Computed values

formula & symmetry & experiment & method & result \\
\hline
Ag2TeSeS2 & Cmc21 & - & HSE06 hybrid DFT & computed direct gap E$_{g}$^dir 2.20 eV; computed energy gap including spin-orbit interaction 1.82 eV; computed lowest direct bandgap including spin-orbit interaction 2.14 eV \\
Li4GaRh3O8 & R-3m & - & r2SCAN shifted to the HSE06 gap & n$_{o}$(589 nm) 2.41; index of refraction along c at a wavelength of 589 nm 2.16 \\
BaTiS$_{3}$ & P2$_{1}$/m & BaTiS3 (P63/mmc): refractive index 2.61 (in the basal plane, polarised FTIR with ellipsometry); BaTiS3 (P63cm): size of the birefringence 0.8 (at 4000 nm, polarised FTIR reflectance with ellipsometry) & r2SCAN+rVV10 shifted to the HSE06 gap & RI (long-wavelength limit) 2.65; high-frequency dielectric constant 7.00; refractive index n (λ = 589 nm) 3.24; optical birefringence (λ → ∞) 0.351; birefringence at a wavelength of 589 nm 1.230; absorption threshold for vertical transitions at α = 1 μm⁻¹ 1.97 eV \\
FeCo$_{3}$Si$_{4}$ & R3 & - & r2SCAN meta-GGA & nearest-neighbour Fe–Si distance 2.27 Å; nearest-neighbour Co–Si distance 2.28 Å \\
PrAsSe & P4/nmm & - & r2SCAN meta-GGA & bare conduction-electron plasma energy E$_{p}$ 4.74 eV; lowest of the three principal unscreened plasma energies 0.56 eV; lowest plasmon energy 2.34 eV; transparency window width above the plasmon energy 0.00 eV; −ε$_{1}$/ε$_{2}$ at 633 nm 0.01; α$_{s}$ (opaque sample) 48 % \\
W$_{2}$Te$_{3}$Se & P$\bar{6}$m2 & - & r2SCAN+rVV10 & nearest-neighbour W–Se distance 2.57 Å; nearest-neighbour W–Te distance 2.71 Å \\
MnB$_{4}$ & Immm & - & r2SCAN meta-GGA & bare conduction-electron plasma energy E$_{p}$ 2.63 eV; lowest of the three principal unscreened plasma energies 1.54 eV; α$_{s}$ (opaque sample) 58 %; daylight transmission at 10 nm thickness 32 %; hyperbolic spectral bandwidth Δ(ħω) 0.01 eV; avg. Im ε$_{inter}$ for λ from 800 to 2500 nm 11 \\
LiHfSbS$_{4}$ & Imma & - & r2SCAN shifted to the HSE06 gap & n (E ∥ a, λ = 589 nm) 3.95; b-axis refractive index at 589 nm 3.56; index of refraction along c at a wavelength of 589 nm 3.87 \\
Hf3Se2 & I4/mmm & - & r2SCAN+rVV10 & bare conduction-electron plasma energy E$_{p}$ 3.62 eV; lowest of the three principal unscreened plasma energies 1.40 eV; lowest plasmon energy 20.01 eV; α$_{s}$ (opaque sample) 59 %; daylight transmission at 10 nm thickness 45 %; hyperbolic spectral bandwidth Δ(ħω) 0.09 eV \\
Au4Ga3Sb3 & P3m1 & - & r2SCAN meta-GGA & R(450 nm) 72 %; R(550 nm) 72 %; R(633 nm) 74 %; R(650 nm) 73 % \\
K2UWO6 & I4/mmm & - & r2SCAN+U shifted to the HSE06 gap & computed blueshift of the absorption onset from the bandgap 0.17 eV; absorption threshold for vertical transitions at α = 10 μm⁻¹ 2.03 eV; α at 589 nm (direct transitions only) 14 per μm; ideal PCE at 0.5 μm absorber thickness (direct transitions only) 26.6 % \\
TaTc & Pm$\bar{3}$m & - & r2SCAN meta-GGA & R(450 nm) 57 %; R(550 nm) 64 %; R(633 nm) 59 %; R(650 nm) 59 % \\
LaSnS & P4/nmm & - & r2SCAN+rVV10 & shear modulus G 40.3 GPa; Young modulus 102 GPa; transverse contraction ratio 0.26; volumetric mass density 6.05 g/cm3; B 70.1 GPa; elastic anisotropy (universal index) 0.66 \\
SrMg9Cu3 & C2/m & - & r2SCAN meta-GGA & elastic constant C$_{46}$ 0.7 GPa \\
MnZn & P4/nmm & - & r2SCAN meta-GGA & real relative permittivity (n² − k²) at 633 nm -1.1; dielectric loss factor ε″ at 633 nm wavelength 14 \\
C$_{5}$H$_{6}$N$_{4}$O & P2$_{1}$ & - & r2SCAN+rVV10 & nitrogen 2p occupation number per atom 3.5; occupied N 2p band center relative to the valence band maximum -4.62 eV \\
tetragonal Mn2Sb & P4/nmm & - & r2SCAN meta-GGA & DOS at E$_{F}$ with SOC 0.54 per eV per atom \\
K$_{4}$CeY$_{3}$Te$_{8}$ & R$\bar{3}$m & - & r2SCAN+rVV10 & principal EFG component V$_{zz}$ at the Y site 0.42 ×10²¹ V/m²; Y-site field-gradient asymmetry parameter 0.89 \\
Rb$_{3}$SnCl$_{6}$ & P2$_{1}$/c & - & r2SCAN+rVV10 & magnetic moment per atom 0.0 Bohr magnetons per atom \\
Cs2LiAmI6 & Fm-3m & - & r2SCAN+rVV10 & Am magnetic moment 6.01 μB; I magnetic moment -0.03 μB \\
Mo$_{2}$CrB$_{2}$ & Immm & - & r2SCAN meta-GGA & mean atomic volume 11 Å³ per atom \\
CsAgBiBr$_{6}$ & C2 & - & r2SCAN+rVV10 & magnitude of the spin contribution to the silver magnetic moment in the presence of SOC 0.32 μB \\
LaMg$_{8}$Ir$_{4}$ & I4/mmm & - & r2SCAN meta-GGA & enthalpy of formation -0.3 eV/atom \\
Tl2Np2PuS6 & C2/m & - & r2SCAN+rVV10 & mean Bader atomic volume of thallium 32.0 Å3; mean Bader atomic volume of neptunium 20.4 Å3; mean Bader atomic volume of plutonium 19.8 Å3; mean Bader atomic volume of sulfur 30.5 Å3 \\
CaScCu$_{2}$Si$_{2}$ & P$\bar{3}$m1 & - & r2SCAN meta-GGA & magnitude of the Sc quadrupole coupling constant 6.77 MHz; highest NQR transition frequency for Sc 1.45 MHz; principal EFG component V$_{zz}$ at the Cu site 4.67 ×10²¹ V/m²; Cu-site field-gradient asymmetry parameter 0.00; magnitude of the Cu quadrupole coupling constant 24.9 MHz; highest NQR transition frequency for Cu 12.4 MHz \\
C$_{10}$H$_{16}$N$_{6}$O$_{4}$S & P$\bar{1}$ & - & r2SCAN+rVV10 & hole effective mass along [010] 1.2 mₑ; m$_{h}$ at 2° to the (100) plane normal 47 mₑ \\
NaCd$_{2}$GaS$_{4}$ & I$\bar{4}$2m & - & r2SCAN shifted to the HSE06 gap & n$_{o}$(589 nm) 2.30; index of refraction along c at a wavelength of 589 nm 2.28 \\
CaV$_{4}$O$_{4}$(PO$_{4}$)$_{4}$ & P$\bar{1}$ & - & r2SCAN+U & magnetic moment per atom 0.1 Bohr magnetons per atom \\
Sr$_{5}$Cd$_{2}$Sb$_{5}$F & Cmcm & - & r2SCAN+rVV10 & principal EFG component V$_{zz}$ at the Cd site 4.17 ×10²¹ V/m²; Cd-site field-gradient asymmetry parameter 0.45; principal EFG component V$_{zz}$ at the F site 1.38 ×10²¹ V/m²; F-site field-gradient asymmetry parameter 0.17 \\
SrAu$_{9}$Al$_{2}$ & I4$_{1}$/amd & - & r2SCAN meta-GGA & ε$_{2}$ at 0.5 eV excluding the intraband (Drude) term 168; ε$_{2}$ at 0.75 eV excluding the intraband (Drude) term 77; ε$_{2}$ at 1 eV excluding the intraband (Drude) term 45; ε$_{2}$ at 1.25 eV excluding the intraband (Drude) term 25; ε$_{2}$ at 1.5 eV excluding the intraband (Drude) term 16; ε$_{2}$ at 2 eV excluding the intraband (Drude) term 7.5 \\
Mg$_{5}$Au & Cmmm & - & r2SCAN meta-GGA & mean Bader atomic volume of magnesium 11.8 Å3; mean Bader atomic volume of gold 58.4 Å3 \\
SiAsSe$_{3}$ & R$\bar{3}$ & - & r2SCAN+rVV10 & electron effective mass in the ab plane 0.54 mₑ; conduction-band effective mass along c 0.59 mₑ \\